Computed values

sulvanite copper niobium sulfide | DFT-PBEsol | V/N 19.8 Å³/atom [experiment: volume = 20.80 Å³/atom (294 K, diffraction)]
W2MoSe9 (Cmmm) | DFT-PBEsol | V/N 31.8 Å³/atom
full-Heusler NbFe2Al (Fm-3m), +1.5% biaxial strain in the (001) plane, other dimensions held | PET-OMat-S (machine-learned potential) | wavenumber of the lowest-lying optical phonon at the Brillouin zone centre (negative if imaginary) 210.8 cm^-1
matlockite-type BaFI (P4/nmm, #129), under uniaxial strain of -0.8% in the [100] direction | DFT-PBEsol | CBM effective mass 0.46 m₀
HfTaSe4, free-standing 2D crystal, +2% in-plane biaxial strain | DFT-PBE | work function 4.90 eV
HfZr2TiSe8 (P-4m2, #115) | DFT-PBEsol (remark: doubtful: it includes the strain energy of another functional's geometry) | enthalpy of formation -0.99 eV atom⁻¹
TiVMoN3 (P3m1, #156), under 2 GPa pressure | DFT-PBE | electronic density of states near the Fermi level (within about 0.2 eV) 0.502 states/eV per atom
Sr2HgOsO6 (Fm-3m) | MACE-MPA-0 (machine-learned potential) | wavenumber of the lowest-lying optical phonon at the Brillouin zone centre (negative if imaginary) -213.8 cm^-1
Mg4PbP2Sb2 (P4/mmm, #123) | DFT (r2SCAN) | V/N 26.8 Å³/atom
rock-salt ZrN (Fm-3m), +1.5% biaxial strain in the (001) plane, other dimensions held | AM05 | wavenumber of the lowest-lying optical phonon at the Brillouin zone centre (negative if imaginary) 458.4 cm^-1
Zr2NO (R-3m, #166), under 10 GPa pressure | DFT-PBEsol | electronic density of states near the Fermi level (within about 0.2 eV) 0.371 states/eV per atom | mean magnitude of the group velocity on the Fermi surface 7.755 10⁵ m/s
high quartz (silicon(IV) oxide), (11-20) plane strained biaxially by -2.4% | Vashishta (force field) | V/N 12.9 Å³/atom [experiment: unstrained SiO2 (P6222): volume = 13.23 Å³/atom (diffraction)]
beta-tritin tetranitride, (0001) plane strained biaxially by -3% | PET-OMAD-S+D3(BJ) (machine-learned potential) | V/N 15.7 Å³/atom
CoNi2 (Fm-3m, #225) | SevenNet-0 (machine-learned potential) | enthalpy of formation 0.55 eV atom⁻¹
WO3 (tungstia) (Pm-3m, #221), (001) plane strained biaxially by +1% | PET-OMAD-S (machine-learned potential) | strain energy 5.417 meV/atom | avg. in-plane stress (+ = tension) 6.127 GPa
Ti3PtAl4 (Pm, #6) | WC | electronic density of states near the Fermi level (within about 0.2 eV) 0.672 states/eV per atom